* Ca3MgF8 [Pm-3m]: AM05 mean atomic volume 12.6 Å3/atom
* SnSiO4 [Cmmm], (010) surface, 6.5 Å film: PBE0@PBE IP 9.26 eV
* BiSbSTe2 [R3m], nanosheet, thickness of 2 layers: LDA+SOC (remark: doubtful) E_vac − E_CBM 4.99 eV
* LaRhGe3 [Fmm2], neutral germanium vacancy (4-fold site), biaxial ε∥ = +1.2%, (110) plane in the ordered lattice's basis, cell size 25 atoms: PBEsol electronic density of states near the Fermi level (within about 0.4 eV) 0.412 states/eV per atom
* ordered GaP0.5As0.5 (100) surface [Pmn21], film 3.9 angstroms in thickness: revPBE+D3 calculated minimum vertical band gap 1.886 eV; vs expt.: GaP0.5As0.5 (alloy, F-43m): smallest direct gap = 2.04 eV (polycrystal, 1e+17 carriers per cm³, 300 K, electroreflectance)
* Zr2NbN3 [P-3m1]: PET-OMat-S (machine-learned potential) ΔHf -1.53 eV per atom
* beta-Ge3N4 (0001) surface, film 7.7 angstroms in thickness: TPSS IP 5.93 eV
* spinel ZnCr2O4, neutral chromium vacancy, 28-atom supercell: PBE0 (remark: not the ground state) calculated widest DOS gap near the Fermi level EF 1.629 eV, calculated ε(lowest unoccupied) − ε(highest occupied) 1.046 eV, M_tot per cell 18 μ_B, maximum local spin moment 2.905 μ_B
* CdSnTe3 [R3m], neutral Te interstitial, 35-atom cell: PBE maximum atomic displacement in the host lattice 3.184 Å
* YSc2AlN4 [R3m], neutral interstitial oxygen, 32-atom supercell: PBEsol maximum atomic displacement in the host lattice 0.346 Å
* tetragonal rutile SnO2, bismuth-for-tin substitution, 1-in-8 doping, with +3% equibiaxial strain parallel to (001): LDA (remark: doubtful) calculated widest DOS gap near the Fermi level EF 0.741 eV; vs expt.: SnO2 (P42/mnm): band gap = 3.7 eV (n-type)
* Mg2ZnO3 [C2/m], (100) surface, 19.2 Å film: rigid-ion Morse (force field) surface energy per unit area 1.06 J m-2
* In2AlAs2Sb [Imm2], (100) surface, 6.5 Å film: PBE+D3 calculated minimum vertical band gap 0.690 eV
* half-Heusler TiNiSn, neutral nickel vacancy, 24-atom supercell: mBJ calculated ε(lowest unoccupied) − ε(highest occupied) 0.122 eV
* RhPtPb4 [Cmme]: PBE a-axis lattice constant 5.897 Å, lattice constant b 9.825 Å, length of lattice vector c 9.839 Å, theoretical density 13.13 g/cc, average nearest-neighbor distance 2.953 Å, minimum interatomic distance 2.931 Å
* GaS, neutral sulfur-on-gallium antisite defect in a sheet, in the gallium-rich limit, using a cell of 36 atoms: vdW-DF2 (remark: doubtful: it includes the strain energy of another functional's geometry) defect formation enthalpy ΔHf 4.11 eV
* ordered CdSe0.5Te0.5 (11-20) surface [P3m1], film 8.9 angstroms in thickness: PBE calculated VBM–CBM gap 1.56 eV
* ordered HgSe0.5Te0.5 (11-20) surface [R3m], film 9.1 angstroms in thickness: r2SCAN average nearest-neighbor distance 2.659 Å, slab thickness d between the centres of the outermost atoms 7.603 Å, minimum interatomic distance 2.603 Å
* Ag3In2BiO6 [C2/m]: PBE Hill shear modulus 22.59 GPa, Young's modulus (Voigt–Reuss–Hill average) 62.85 GPa, frequency of the highest optical mode at Γ in the computed cell 543.9 cm-1, Poisson's ratio (Voigt–Reuss–Hill average) 0.391, vL (polycrystal) 4.231 km s⁻¹, polycrystalline transverse sound velocity 1.787 km s⁻¹
* B2 IrAl (110) surface, film 4.2 angstroms in thickness: r2SCAN work function Φ 5.05 eV
* Hf2ZrMoC4 (010) surface [C2/m], film 6.5 angstroms in thickness: PBE work function Φ 3.64 eV
* orthorhombic Mo2C (010) surface, film 12.0 angstroms in thickness: PBE calculated VBM–CBM gap 0.00 eV; vs expt.: bulk Mo2C (Pbcn): band gap = 0 eV (a metal, no gap)
* ordered Hf0.5Zr0.5O2 [I-4m2]: PBE a-axis lattice constant 4.027 Å, length of lattice vector c 10.69 Å, theoretical density 6.393 g/cc, average nearest-neighbor distance 2.079 Å, minimum interatomic distance 2.076 Å
* Au3Mg2 [P-3m1], lead-for-magnesium substitution, 25% Pb-doped: PBEsol a-axis lattice constant 4.534 Å, length of lattice vector c 5.704 Å, average bond length at the dopant site (11 nearest neighbors) 3.137 Å, volume change per atom 3.712 %